First-principles data

According to GGA-PBE, Ga4BAs5 (space group R3m) has a theoretical density of 5.064 g/cm^3, a mean NN distance of 2.363 Å, a cell length a of 3.944 Å, a c of 48.51 Å and a ⟨d⟩ from the B site to its 4 NNs of 2.293 Å.
At the revPBE level, NaTiNI (space group R3m, no. 160) shows an average DOS within approximately ±0.2 eV of the Fermi level of 0.335 states/eV per atom, a ⟨vF⟩ of 1.791 10⁵ m/s, a spin polarization near the Fermi level of 93.36 % and a largest local magnetic moment (spin contribution) of 0.931 Bohr magnetons.
At the SCAN level, AlB2-type TiB2 (space group P6/mmm) shows an average DOS within approximately ±0.2 eV of the Fermi level of 0.124 states/eV per atom.
According to HSE06@PBE, AlB5N6 (space group P-62m, no. 189) (at a pressure of 1 GPa) has a calculated smallest direct gap of 5.259 eV.
At the GGA-PBE level, MgSi3 (space group P-6m2, no. 187) shows a formation enthalpy of 0.38 eV/atom.
According to SevenNet-0 (machine-learned potential), ZnPbAl (space group P4mm, no. 99) has an atomic volume of 23.0 Å³ per atom.
According to GGA-PBEsol, TiW3O8 (space group P2/m, no. 10) has an atomic volume of 10.9 Å³ per atom.
According to PET-MAD-S 1.6 (machine-learned potential), YScAl4N6 (space group Cm) (+1.5% biaxial strain in the (001) plane, other dimensions held) has an E_strain of 6.892 meV/atom and an avg. in-plane stress (+ = tension) of 6.949 GPa.
At the GGA-PBE level, BaGeZr2O6 (space group Pmm2, no. 25) shows a theoretical density of 5.435 g/cm^3, a mean NN distance of 2.139 Å, a cell length a of 4.198 Å, a b of 8.361 Å, a c of 4.251 Å and a ⟨d⟩ from the Ge site to its 4 NNs of 2.209 Å.
At the SCAN level, ZnGeO2 (space group Cmc21) shows a calculated smallest direct gap of 2.370 eV.
At the GGA-PBE level, MnFe2 (space group Cmmm, no. 65) shows an atomic volume of 11.2 Å³ per atom.
According to GGA-PBE, Al2AsSb (space group R3m, no. 160) ((0001) plane strained biaxially by +0.8%) has a directionally averaged hole effective mass (harmonic mean) of 0.168 m0, an E_strain of 1.261 meV/atom and an avg. in-plane stress (+ = tension) of 0.961 GPa.
According to PBE+D3(BJ), ZnCdSeTe (space group Pmm2, no. 25) (uniaxially strained by +2% along [010]) has a directionally averaged hole effective mass (harmonic mean) of 0.174 m0.
According to PET-OMat-S (machine-learned potential), Ti2NbPt (space group Fm-3m, no. 225) has a bulk modulus K of 167 GPa.
According to HSE06@PBE, KYS2 (space group R-3m, no. 166) has a calculated energy gap of 3.45 eV. As measured, KYS2 (R-3m) has a band gap of 4.01 eV (doped, band edge in photoluminescence excitation).
According to MACE-MPA-0 (machine-learned potential), Fe3PdPtNi (space group P3m1, no. 156) has a formation enthalpy of -0.03 eV/atom.
At the LDA level, TiWCr2C2 (space group P4mm) (+1.5% uniaxial strain along [110], other dimensions held) shows an average DOS within approximately ±0.2 eV of the Fermi level of 0.613 states/eV per atom.
According to LDA, GdAgS2 (space group R3m, no. 160) ((0001) plane strained biaxially by -3.6%) has a net spin moment of 1.74 Bohr magnetons per atom.
According to PET-OMat-S (machine-learned potential), ScInAl2N4 (space group Ama2, no. 40) has a polycrystalline transverse sound velocity of 4.139 km/s and a θD^el of 586.8 K.
According to rSCAN, ScAlN2 (space group R-3m, no. 166) has a calculated smallest direct gap of 2.997 eV.
According to GGA-PBEsol, 10H-ZnS (uniaxially strained by +1.5% along [11-20]) has a mean transverse normal strain of -0.449 %.
At the GGA-PBE level, CoCuAl (space group F-43m, no. 216) ((111) plane strained biaxially by +1%) shows a cell length a of 5.552 Å, a theoretical density of 5.804 g/cm^3, a mean NN distance of 2.395 Å, a min. Cu–1NN distance of 2.392 Å, a largest Cu–ligand distance in the first coordination shell of 2.408 Å and a lattice strain Δd/d0 of the (111) planes of -1.761 %.
At the MS2 level, Li3Cl2F (space group I4/mmm, no. 139) (remark: doubtful) shows a directionally averaged hole effective mass (harmonic mean) of 1.105 m0.
At the PET-OMat-S+D3(BJ) (machine-learned potential) level, HfSSe (space group P2/m) (+2.25% biaxial strain in the (100) plane) shows an E_strain of 10.64 meV/atom and an avg. in-plane stress (+ = tension) of 3.178 GPa.